We ran PBE+D3(BJ) on a sheet of ZrSnSe4 in P2/m (1 layer) and found that its cleavage energy is 0.4 J/m2.
When Bi2O2Se (101) in I4/mmm (7.4 Å film) is calculated with GGA-PBEsol, the ionization energy is 4.8 eV. As measured, Bi2O2Se (I4/mmm) has an ionisation energy of 5.1 eV (n-type, valence band level).
We ran PET-OMAD-S (machine-learned potential) on a 2D slab of S6SeTeW2Zr2 and found that its energy of mixing from WZrS3Se and WZrS3Te as such sheets is -1.500 meV/atom.
We ran r²SCAN on Mg6S2Se3Te in Pm and found that its mean distance from Mg to its 4 nearest neighbours is 2.570 Å.
We ran RPBE on SSe2TeZn4 in Pm (remark: doubtful: it includes the strain energy of another functional's geometry) and found that its energy of mixing from Zn4Se3Te and Zn4S3Te in the Amm2 structure is 3.715 meV/atom.
When ordered GaAs0.5P0.5 (010) in Cm (5.9 Å film) is calculated with r²SCAN, the ionization energy is 5.7 eV.
When the (110) surface of zinc-blende GaP in F-43m (17.3 Å film) is calculated with r²SCAN, the computed band gap is 1.3 eV. Measurements on bulk GaP (sphalerite, F-43m) find a band gap of 2.24 eV (298 K).
We ran GGA-PBEsol on Au2Ti in I4/mmm and found that its lattice constant a is 3.413 Å, its lattice constant c is 8.457 Å, its density is 14.89 g/cm³, its mean distance to the nearest neighbour is 2.788 Å and its shortest distance between two atoms is 2.788 Å. In the lab, Au2Ti (I4/mmm) shows a = 3.419, c = 8.514 Å (C11b).
When a 2D slab of Bi2SeTe2 in R-3m (3 layers) is calculated with PBE+D3(BJ), the cleavage energy is 0.4 J/m2.
We ran GGA-PBEsol on a neutral In interstitial in InAlSb2 in P3m1 (36-atom cell) and found that its largest shift of a host atom is 0.155 Å.
When O4TaV in F222 is calculated with GGA-PBEsol, the density of states within about 0.4 eV of the Fermi level is 0.491 states/eV per atom, the spin polarisation near the Fermi level is 91.38 % and the largest spin moment on one atom is 1.772 μB.
When the (11-20) surface of AuCd in P-6m2 (10.6 Å film) is calculated with PBE+D3 (remark: doubtful: it includes the strain energy of another functional's geometry), the surface energy is 1.2 J/m2.
We ran GGA-PBEsol on the (11-20) surface of HgZnSeTe in R3m (8.6 Å film) and found that its surface energy is 0.2 J/m2.
We ran GGA-PBEsol on MgCN2 in C2/m and found that its computed band gap is 3.6 eV.
When bcc Mo (111) (4.5 Å film) is calculated with BLYP (remark: doubtful: it includes the strain energy of another functional's geometry), the surface energy is 2.4 J/m2. Experimentally, Mo (bcc, Im-3m) has a mean surface energy of 2.2 J/m².
We ran EAM (force field) on Al in Fm-3m and found that its volume is 17 Å³/atom. Experimentally, it has a volume of 16.60 Å³/atom (diffraction).
We ran HSE06@PBE on PdPtS2Se2 in P2_1 and found that its computed widest gap near the Fermi level is 0.867 eV and its computed gap between filled and empty levels is 0.867 eV.
We ran r2SCAN+D4 on ordered Zn0.5Cd0.5O (110) in P4/mmm (6.8 Å film) and found that its ionization energy is 4.7 eV.
We ran HSE on Hg2MnO6Re in Fm-3m (remark: not the ground state) and found that its net moment is 0.4 μB/atom.
We ran HSE06@PBE on a 2D slab of ordered W0.5Mo0.5S2 in Pmmn (2 layers) and found that its electron affinity is 3.7 eV.
We ran rSCAN on NiAg in P4/mmm and found that its largest spin moment on one atom is 0.369 μB.
When PdSeTe (11-20) in P3m1 (3.9 Å film) is calculated with r2SCAN+rVV10, the ionization energy is 4.8 eV.
We ran GGA-PBE on a neutral O vacancy (site 3 of 6) in Hf2ZrMoO8 in Amm2 (24-atom cell) and found that its net spin moment of the cell is 4.001 μB and its largest spin moment on one atom is 1.677 μB.
We ran GGA-PBE on the neutral lead vacancy (site 1 of 2) in O9Pb3SnTi2 in Cmm2 (30-atom cell) and found that its computed widest gap near the Fermi level is 1.636 eV and its computed gap between filled and empty levels is 0.304 eV.